Calculations on VTa3Se10 (space group No. 38) with WC yield a volume of 32 Å³ per atom.

With DFT (PBEsol), we obtain for NbVO4 (space group No. 65) a volume of 11 Å³ per atom.

Calculations on Nb2ZrHfO8 (space group No. 10) (under uniaxial strain of -1.5% in the [010] direction) with PET-OMAD-S (machine-learned potential) yield a volume of 10 Å³ per atom.

Calculations on TiIrO4 (space group Pmmm) (-1% uniaxial strain along [010]) with DFT (PBE) yield a volume of 11 Å³ per atom.

With MACE-MPA-0 (machine-learned potential), we obtain for LaSc2BiO6 (space group R32) a volume of 14 Å³ per atom.

In the lab, unstrained In2O3 (R-3c) shows a volume of 12.61 Å³/atom (diffraction). Calculations on corundum-type In2O3 (under uniaxial strain of +1.5% in the [11-20] direction) with DFT (PBEsol) yield a volume of 13 Å³ per atom.

Calculations on GaMg3P (space group No. 221) with PET-MAD-S 1.6 (machine-learned potential) yield a volume of 23 Å³ per atom.

Calculations on SnCdCa2S4 (space group No. 123) with DFT (PBE) yield a volume of 23 Å³ per atom.

Calculations on Zn2BeS2Se (space group No. 44) with PET-MAD-S 1.6 (machine-learned potential) yield a volume of 19 Å³ per atom.

Calculations on Al3GaEu (space group No. 119) (biaxially strained by -1% in the (001) plane) with SevenNet-l3i5 (machine-learned potential) yield a volume of 21 Å³ per atom.

With DFT (PBEsol), we obtain for HfTi3O8 (space group C2/m) (+2.4% biaxial strain in the (001) plane) a volume of 11 Å³ per atom.

Calculations on PdAuTa2 (space group No. 47) with MACE-MPA-0 (machine-learned potential) yield a volume of 17 Å³ per atom.

With DFT (PBE), we obtain for WTeO6 (space group No. 99) (remark: doubtful) a volume of 14 Å³ per atom.

As measured, unstrained LiI (Fm-3m) has a volume of 27.00 Å³/atom (diffraction). With DFT (PBEsol), we obtain for cubic LiI (biaxially strained by -1% in the (001) plane) a volume of 25 Å³ per atom.

Calculations on Ga4PAsSb2 (space group No. 160) with DFT (PBE) yield a volume of 26 Å³ per atom.

Calculations on Ni4Co2FeMn (space group No. 12) (under uniaxial strain of -1.2% in the [001] direction) with DFT (PBEsol) yield a volume of 11 Å³ per atom.